Calculated properties

- LiSrZrNbO6 (F-43m): optB88-vdW cell volume per atom 13.5 A^3/atom
- TiTaW2Mo4 (P4/mmm): vdW-DF2 cell volume per atom 17.0 A^3/atom
- AgIn (P3m1): DFT-PBEsol cell volume per atom 20.2 A^3/atom
- zinc tin trioxide (P2/c), -3% biaxial strain in the (001) plane: DFT (r2SCAN) cell volume per atom 10.6 A^3/atom
- tetragonal perovskite strontium tin oxide, +0.75% uniaxial strain along [001]: DFT-PBEsol cell volume per atom 13.3 A^3/atom [measured: unstrained SrSnO3 (Pnma): volume 13.13 Å³/atom (diffraction)]
- AlB2N3 (P-6m2), at 4 GPa: PBEsol+D3(BJ) cell volume per atom 9.2 A^3/atom
- LaAu3InAl (P2/m): RPBE cell volume per atom 22.3 A^3/atom
- ThCr2Si2-type LaCo2Si2: DFT-PBE cell volume per atom 16.1 A^3/atom [measured: volume 16.27 Å³/atom (diffraction)]